Computed values

MgCd3S2Se2 [R-3m]; HSE (remark: doubtful: it includes the strain energy of another functional's geometry); E_f -0.84 eV per atom
Hf2SnSiO8 [Cmm2]; GGA-PBEsol; calculated band-gap energy 2.89 eV
NbSnSSe3 [P3m1]; HSE06+D3(BJ); near-Fermi-level density of states (DOS, window half-width ≈ 0.2 eV) 0.322 states/eV per atom
Sc2AsTe [R-3m]; r2SCAN+SOC; E_f -1.53 eV per atom
C2ClNO [P-1], external pressure of 1.5 GPa; r2SCAN+D3(BJ); cell length b 6.437 angstrom; c-axis lattice parameter 6.634 angstrom; theoretical density 1.950 g/cm3; average nearest-neighbor distance 1.283 angstrom; d_min(Cl–first shell) 1.727 angstrom; longest center-to-vertex distance in the Cl coordination polyhedron 1.727 angstrom
Sr4As [Pm-3m]; r²SCAN (remark: doubtful); room-temperature resistivity 124.9 μΩ-cm
Sr5BaO6 [C2/m]; rigid-ion Morse (force field) (remark: without LO-TO splitting); highest phonon wavenumber at q = 0 (without LO–TO splitting) 458 cm-1
CaMg3As2N6 [P1]; PET-OMat-S (machine-learned potential); average volume per atom 13.1 Å^3/atom
CaMgGe [P4/nmm]; PET-MAD-S 1.6 (machine-learned potential); E_f -0.65 eV per atom
Ga3AlSbAs3 [P3m1]; SCAN+rVV10; average volume per atom 24.1 Å^3/atom
Pt3Pd3Ag3In2Si [Cmm2]; PET-OMat-S (machine-learned potential) (remark: without LO-TO splitting); highest phonon wavenumber at q = 0 (without LO–TO splitting) 301 cm-1
NbRu [Pmmn]; HSE; calculated band-gap energy 0.00 eV
CsCl-type RhIn [Pm-3m], -2% biaxial strain in the (001) plane; r²SCAN; average volume per atom 16.4 Å^3/atom; vs expt.: unstrained RhIn (Pm-3m): volume 16.32 Å³/atom (diffraction)
KFeO6Cl [P312]; PBE0; calculated band-gap energy 3.89 eV
MgB2GeN4 [I-42m]; GGA-PBEsol; E_f -0.58 eV per atom
AuPSeS [P1]; rev-vdW-DF2 (remark: doubtful: it includes the strain energy of another functional's geometry); ΔE_mix vs. Cm AuPS2 and Cm AuPSe2 4.014 meV per atom
NaCu2PSe4 [I-42m]; r²SCAN; E_f -0.42 eV per atom
PSF3 (thiophosphoryl trifluoride) [Pmn21]; r2SCAN+D3(BJ); calculated minimum vertical band gap 5.290 eV
InAlBP3 [Pmn21]; PET-OMAD-S (machine-learned potential); average volume per atom 18.4 Å^3/atom
Ca3PbO5 [P-43m]; DFT-LDA; reciprocal of the direction-averaged inverse hole effective mass 1.542 mₑ
NbOClBr2 [C2], under uniaxial strain of -0.8% in the [100] direction; HSE06+D3(BJ); calculated minimum vertical band gap 3.208 eV; energy relative to the unstrained structure 0.124 meV per atom; longitudinal stress in uniaxial tension (+) or compression (−) -0.217 GPa
CaO2 (calcium peroxide) [C2/c], biaxially strained by -4.5% in the (001) plane, cell otherwise fixed; PET-OMat-S (machine-learned potential); energy relative to the unstrained structure 39.41 meV per atom; direction-averaged in-plane stress σ_ip (positive for tension) -12.06 GPa
VRuSi [I4mm]; GGA-PBEsol; room-temperature resistivity 24.4 μΩ-cm
HfPd2P2 [P-3m1]; GGA-PBEsol; room-temperature resistivity 21.5 μΩ-cm
LaZnSbN [R3m], in the unit cell of LaZnAsN; r²SCAN; average nearest-neighbor distance 2.174 angstrom; average distance from the Sb site to its 3 nearest neighbors 2.601 angstrom
Ba4CdTe5 [I4/mmm], on the lattice of Ba4SrTe5; HSE (remark: without LO-TO splitting); highest phonon wavenumber at q = 0 (without LO–TO splitting) 148 cm-1
Bi2PbSnO6 [R-3]; GGA-PBEsol; lowest zone-center optical phonon frequency (negative if imaginary) 59.31 cm-1; mean high-frequency relative permittivity 5.997; average κ_L at room temperature 2.155 W/m·K; phonon thermal conductivity perpendicular to the c-axis at room temperature 2.323 W/m·K; κ_ph ∥ c at room temperature 1.819 W/m·K; mean κ_lat of the monoisotopic crystal at room temperature 2.157 W/m·K
AuBiTe2 [R-3m], in the unit cell of InBiTe2; r²SCAN; near-Fermi-level density of states (DOS, window half-width ≈ 0.2 eV) 0.396 states/eV per atom; average v_F 6.038 10⁵ m/s
Al3B2As5 [Imm2]; r²SCAN (remark: without LO-TO splitting); highest phonon wavenumber at q = 0 (without LO–TO splitting) 595 cm-1
CdSnSTe [Pmm2]; r²SCAN; average volume per atom 28.3 Å^3/atom
YScIn2N4 [C2/m]; GGA-PBEsol; G_VRH 96.07 GPa; E_VRH 244.9 GPa; polycrystalline Poisson's ratio ν (Hill average) 0.275; polycrystalline longitudinal elastic wave velocity v_l 6.699 km s⁻¹; aggregate shear-wave velocity V_S 3.733 km s⁻¹
Zn2AsBr [I-42d]; GGA-PBEsol; reciprocal of the direction-averaged inverse hole effective mass 0.675 mₑ; G_VRH 16.61 GPa; E_VRH 44.12 GPa; C11 53.39 GPa; C12 37.15 GPa; C13 34.93 GPa